Simulation summary

DFT-PBEsol run on La2CuP2Se (P-6m2, no. 187) finished: E_form = -0.81 eV/atom
WC run on WC-type molybdenum phosphide, -2% (0001) biaxial strain finished: volume per atom = 13.8 A^3/atom; vs expt.: unstrained MoP (P-6m2): volume = 14.35 Å³/atom (diffraction)